First-principles data

Q: What does r²SCAN give for CuAu-ordered GaAs0.5Sb0.5 (on the lattice of Ga2PSb)?
A: The calculated Eg (direct) is 0.480 eV.
Experiment gives unstrained GaAs0.5Sb0.5 (alloy, F-43m) a band gap of 0.81 eV.

Q: What does HSE06@PBE give for Cs5LiS6 (space group Amm2)?
A: The calculated Eg (direct) is 2.496 eV.

Task: estimate the HSE06@PBE result for MgZnO2 (space group Pc).
Answer: calculated Eg (direct) 3.718 eV
In experiments on MgZnO2 (alloy, P63mc), the band gap is 4.5 eV (film).

Q: What does HSE06@PBE give for Mg2PBr (space group P3m1)?
A: The calculated Eg (direct) is 2.618 eV.

Task: estimate the HSE06@PBE result for GaAlB2N4 (space group Amm2).
Answer: calculated Eg (direct) 4.556 eV

Task: estimate the GW (G₀W₀@PBE) result for ordered Sc0.25In0.5Ga0.25N (space group Cm) (-1.5% biaxial strain in the (001) plane).
Answer: calculated Eg (direct) 1.716 eV

Q: What does r²SCAN give for ordered InTe0.5S0.5 (space group Fmmm)?
A: The calculated Eg (direct) is 0.201 eV.

Q: What does optB88-vdW give for ordered Hf0.5Zr0.5O2 (space group I-4m2) (+3% shear strain between [110] and [001])?
A: The calculated Eg (direct) is 4.150 eV.

Task: estimate the r²SCANh result for Hg2SSe (space group P3m1) (-1% biaxial strain in the (0001) plane) (remark: doubtful: the k-mesh, or the interpolation on it, may be too coarse).
Answer: calculated Eg (direct) 0.250 eV

Q: What does GGA-PBEsol give for ordered SrZr0.5Ti0.5O3 (space group P4mm)?
A: The calculated Eg (direct) is 2.283 eV.

Task: estimate the GW (G₀W₀@PBE) result for CaCl2 (space group Fm-3m).
Answer: calculated Eg (direct) 7.739 eV
When CaCl2 (Pnnm) is measured, the band gap is 10.5 eV (single crystal, XPS and quantum yield).

Task: estimate the mBJ result for ordered In0.5Ga0.5Te (space group I222).
Answer: calculated Eg (direct) 0.363 eV

Q: What does rSCAN give for CaTaVO6 (space group F-43m)?
A: The calculated Eg (direct) is 0.939 eV.

Q: What does HSE06@PBE give for ordered Ba0.5Ca0.5SnO3 (space group P4/mmm)?
A: The calculated Eg (direct) is 3.067 eV.

Q: What does GLLB-SC give for ordered In0.5Al0.5N (space group P3m1) (+0.75% uniaxial strain along [1-100])?
A: The calculated Eg (direct) is 2.052 eV.
Experimentally, In0.5Al0.5N (alloy, wurtzite, P63mc) has an optical gap of 2.56 eV (film, sputtered on sapphire, degenerate n-type 10^20-10^21 cm-3, Burstein-Moss shifted).

Task: estimate the GGA-PBEsol result for AgBr (space group F-43m).
Answer: calculated Eg (direct) 0.886 eV
Experimentally, AgBr (phase not stated) has a smallest direct gap of 4.44 eV (4.2 K, exciton peak plus binding energy, optical absorption).

Task: estimate the PBE+U result for LaCuOS (space group P4/nmm).
Answer: calculated Eg (direct) 2.177 eV
As measured, it has a band gap of 3.1 eV (ZrCuSiAs type, direct).

Task: estimate the PW91 result for w-BN.
Answer: calculated Eg (direct) 8.329 eV
Experiment gives BN (hexagonal (h-BN), P63/mmc) a smallest direct gap of 6.4 eV (film, 300 K, photocurrent spectroscopy).

Q: What does SCAN give for Cu2PbO2 (space group C2/c)?
A: The calculated Eg (direct) is 0.932 eV.
Experiment gives it a band gap of 1.7 eV (powder, optical measurement).

Q: What does HSE06@PBE give for AgBiS2 (space group P3m1)?
A: The calculated Eg (direct) is 2.442 eV.

Task: estimate the GLLB-SC result for ordered Al0.5Ga0.5P0.5As0.25Sb0.25 (space group Cm) (-0.5% biaxial strain in the (100) plane).
Answer: calculated Eg (direct) 1.205 eV

Task: estimate the PBE0@PBE result for Mg3N2O8 (space group P2_1/c) (+2% uniaxial strain along [001]).
Answer: calculated Eg (direct) 7.867 eV

Task: estimate the B3LYP result for B2NP (space group R3m).
Answer: calculated Eg (direct) 2.990 eV

Q: What does GGA-PBEsol give for Nb2O5 (space group Pmmn)?
A: The calculated Eg (direct) is 2.894 eV.
Measurements on Nb2O5 (orthorhombic, Pbam) find a band gap of 3.5 eV.